Compound & Space group & System & Theory & Remark & IP [eV] & expt. \\
\hline
WTe2 & - & neutral W-on-Te antisite in a sheet, 36-atom cell & HSE06 & doubtful: the step to a band edge, which was taken from another method's bands, may not hold here & 4.2 & - \\
GeSb2SeTe3 & #160 & free-standing 2D crystal, 1L & PBE & doubtful & 4.3 & - \\
ZrSiC2 (10-10) surface & #186 & film thickness 8.6 Å & PBEsol & - & 3.2 & - \\
low cristobalite (silicon(IV) oxide) & - & (0 0 1) surface, film thickness 7.1 Å & PBE & - & 8.1 & SiO2 (amorphous): ionisation energy = 9.4 eV \\
chalcopyrite magnesium germanium diphosphide (1 1 0) surface & - & film thickness 8.2 Å & r2SCAN & - & 5.6 & - \\
GaSe & P63/mmc & (11-20) surface, 7.7 Å film & AM05 & - & 4.9 & GaSe (P-6m2): ionisation energy = 5.4 eV (ultraviolet photoemission in ultrahigh vacuum) \\
GaInSc2O6 (10-10) surface & #164 & film thickness 8.7 Å & PBE & - & 5.8 & - \\
ottemannite ditin trisulfide (0 1 0) surface & - & film thickness 7.6 Å & HSE06@PBE & - & 6.3 & Sn2S3 (Pnma): ionisation energy = 4.66 eV (single crystal, 300 K, XPS) \\
rock-salt lithium chloride (0 0 1) surface & #225 & film thickness 15.4 Å & HSE06@PBE & - & 8.0 & - \\
BN & - & sheet & HSE06 & - & 6.6 & - \\
cubic Ag2O & Pn-3m & (111) surface, 5.4 Å film & LDA & - & 5.7 & - \\
Al4Te2SeS & - & sheet & PBE0@PBE & - & 6.4 & - \\